Computed values

Calculations on ordered Zr$_{0.5}$Ti$_{0.5}$Ge [Pmma] with PET-OMat-S (machine-learned potential) yield a formation energy of -0.53 eV/atom.
Calculations on a sheet of Mn2FeO6 with BLYP (remark: not the ground state) yield a work function of 7.03 eV.
Calculations on Sc$_{4}$Ga$_{3}$BN$_{8}$ [Pm] (at a pressure of 6 GPa) with DFT (PBE) yield a volume of 11.9 Å³/atom.
Calculations on gold with DFT (PBE) yield an elastic constant C44 of 27.94 GPa, a Poisson's ratio (Hill average) of 0.433, a longitudinal speed of sound in a polycrystal of 3.024 km/s, a transverse speed of sound in a polycrystal of 1.039 km/s and an elastic Debye temperature of 133.8 K. Measurements on it find a C44 of 42 GPa (fcc), a Poisson's ratio of 0.4269 (cubic, 298 K), a longitudinal speed of sound of 3.355 km/s (cubic, 0 K), a transverse speed of sound of 1.2 km/s (approximate) and a Debye temperature of 165 K (fcc, 0 K, calorimetric).
Calculations on ZrSnGeSi3N8 [R3m] (+2.4% uniaxial strain along [0001]) with r2SCAN meta-GGA yield a lattice constant a of 5.802 Å, a lattice constant c of 15.07 Å, a density of 5.430 g/cm³, a mean distance to the nearest neighbour of 1.911 Å, a shortest distance from Ge to its first shell of neighbours of 1.852 Å and a longest distance from Ge to its first shell of neighbours of 1.852 Å.
With r2SCAN meta-GGA, we obtain for the lithium vanadium selenide Li$_{2}$VSe$_{2}$ [P$\bar{4}$m2] (applied [001]–[100] shear of +6.75%) a calculated band gap of 0.00 eV.
With vdW-DF-C09, we obtain for bismuth orthovanadate [P$\bar{4}$m2] (remark: doubtful: it includes the strain energy of another functional's geometry) a formation energy of -1.68 eV/atom.
With DFT (PBEsol), we obtain for BaPbHf2O6 [Amm2] a calculated smallest direct gap of 3.881 eV.
With DFT (PBEsol), we obtain for rhombohedral BiAlO$_{3}$ (-3% (0001) biaxial strain) a mean electron effective mass of 0.36 m_e.
Calculations on anti-Th3P4-type La$_{4}$Sb$_{3}$ (uniaxially strained by -0.8% along [111]) with DFT (PBE) yield a lattice constant a of 9.702 Å, a density of 6.698 g/cm³, a mean distance to the nearest neighbour of 3.226 Å, a shortest distance from Sb to its first shell of neighbours of 3.225 Å, a longest distance from Sb to its first shell of neighbours of 3.508 Å and a mean transverse strain of 0.263 %. Experimentally, unstrained La4Sb3 (I-43d) has a = 9.649 Å (diffraction).
With DFT (PBEsol), we obtain for InAl3N4 [Cm] a hole mass (harmonic mean over directions) of 0.622 m_e.
Calculations on the tantalum tungsten carbide Ta$_{3}$W$_{2}$C$_{5}$ [Immm] with DFT (PBE) yield a lattice constant a of 3.127 Å, a lattice constant b of 4.434 Å, a lattice constant c of 15.73 Å, a density of 14.78 g/cm³, a mean distance to the nearest neighbour of 2.208 Å and a shortest distance from W to its first shell of neighbours of 2.200 Å.
Calculations on In4NPAs2 [Cm] (Cm order with 46% unlike pairs) with DFT (PBE) (remark: doubtful: it relaxed to a cell whose proportions differ from the given one's by over 8%) yield a density of states within about 0.4 eV of the Fermi level of 0.106 states/eV per atom.
Calculations on silver gallium telluride [I$\bar{4}$2d] with r2SCAN meta-GGA yield a volume of 30.6 Å³/atom. In experiments on AgGaTe2 (I-42d), the volume is 29.51 Å³/atom (diffraction).
With DFT (PBEsol), we obtain for a sheet of HfS2 (-2% uniaxial strain along a shortest lattice vector) an electron affinity of 5.32 eV.
Calculations on PdNiGe2 [Pmn21] (+2% uniaxial strain along [001]) with DFT (PBEsol) yield a volume of 14.6 Å³/atom.
With PBE+SOC, we obtain for a sheet of MoSe2 an electron affinity of 3.73 eV.
Calculations on ordered NiP$_{0.5}$As$_{0.5}$ [Amm2] (+4.5% strain along [010], no Poisson relaxation) with DFT (PBEsol) yield a mean distance to the nearest neighbour of 2.344 Å, a shortest distance from P to its first shell of neighbours of 2.282 Å and a longest distance from P to its first shell of neighbours of 2.422 Å.
With DFT (PBE), we obtain for a sheet of PbPS3 (+2% biaxial strain in its plane) a mean distance to the nearest neighbour of 2.253 Å, a height between the outermost atoms of 3.416 Å, a shortest distance from S to its first shell of neighbours of 2.055 Å and a longest distance from S to its first shell of neighbours of 2.055 Å.
With PBE+U, we obtain for Sr$_{2}$FeB$_{2}$O$_{6}$ [P2$_{1}$/c] a lattice constant a of 5.930 Å, a lattice constant b of 8.910 Å, a lattice constant c of 6.191 Å and a β of the conventional cell of 117.3 °.
With DFT (PBEsol), we obtain for the titanium vanadium oxide TiVO$_{4}$ [I$\bar{4}$m2] (+2% biaxial strain in (110), no Poisson relaxation) a mean distance to the nearest neighbour of 1.934 Å, a shortest distance from V to its first shell of neighbours of 1.927 Å and a longest distance from V to its first shell of neighbours of 1.940 Å.
Calculations on ordered Zr$_{0.25}$Ti$_{0.75}$O$_{2}$ [C222] with GFN1-xTB (tight binding) yield a volume of 10.8 Å³/atom.
With r2SCAN meta-GGA, we obtain for a sheet of VCl3 a work function of 6.29 eV.
Calculations on the cesium lead tin iodide Cs$_{2}$PbSnI$_{6}$ [Pmc2$_{1}$] with DFT-LDA yield a formation energy of -1.30 eV/atom.
Calculations on CoFe intermetallic [R$\bar{3}$m] with r2SCAN+rVV10 yield a net magnetic moment of 2.30 μB/atom. Measurements on CoFe (phase not stated) find a saturation moment per atom of 2.4 μB (293 K).
With DFT (PBEsol), we obtain for Co$_{2}$BeGa intermetallic [Fm$\bar{3}$m] (keeping the Co$_{2}$MnGa lattice) a net magnetic moment of 0.00 μB/atom.
With PET-OMat-S (machine-learned potential), we obtain for NiAs-type CuSn [P6$_{3}$/mmc] a shear modulus (Hill average) of 27.68 GPa, a Young's modulus (Hill average) of 72.87 GPa, an elastic constant C11 of 100.1 GPa, an elastic constant C12 of 56.04 GPa, an elastic constant C13 of 48.54 GPa and an elastic constant C33 of 90.30 GPa.
Calculations on MoReS$_{2}$Te$_{2}$ [Imm2] (+3% (001) biaxial strain) with DFT (PBE) yield a density of states within about 0.4 eV of the Fermi level of 0.412 states/eV per atom, an energy relative to the unstrained cell of 7.346 meV/atom and a mean in-plane stress, positive in tension of 1.459 GPa.
With PET-OMat-S (machine-learned potential), we obtain for the cobalt platinum nickel silicide Co$_{2}$PtNiSi$_{4}$ [Pm] (-1% (010) biaxial strain) a volume of 12.7 Å³/atom.
Calculations on In$_{2}$GeSiO$_{7}$ [Cm] with DFT (PBEsol) yield a formation energy of -2.03 eV/atom.
With DFT (PBE), we obtain for CsS$_{2}$O$_{6}$ [Fd$\bar{3}$m] a density of states within about 0.4 eV of the Fermi level of 0.063 states/eV per atom.
With Stillinger-Weber (force field), we obtain for Hg$_{6}$S$_{5}$Se [P3m1] a volume of 25.6 Å³/atom.